Computed values

Q: What does r2SCAN+D3(BJ) give for C7H11NO5 (#2) (uniaxial strain ε = -2% along [010]) (remark: doubtful)?
A: The electron effective mass m* is 7.43 m_0.

Q: What does HSE06 hybrid DFT give for CdSiO3 (P21/c) (-2% uniaxial strain along [010])?
A: The calculated smallest valence-to-conduction band gap at the same k-point is 4.453 eV.
Experimentally, unstrained CdSiO3 (P21/c) has a band gap of 5.1 eV (powder, 10 K, synchrotron UV-VUV luminescence excitation edge).

Q: What does GGA-PBEsol give for CoZrSi3 (#65)?
A: The near-Fermi-level density of states (DOS, window half-width ≈ 0.2 eV) is 0.310 states/eV per atom, the modulus of rigidity (Hill average) is 98.79 GPa, the Young's modulus (Voigt–Reuss–Hill average) is 246.9 GPa, the ν_VRH is 0.250, the polycrystalline longitudinal elastic wave velocity v_l is 7.468 km s⁻¹ and the polycrystalline shear wave velocity is 4.314 km s⁻¹.

Q: What does r2SCAN+rVV10 give for Sn4SeS3 (P-1)?
A: The formation energy from the elements is -0.5 eV per atom.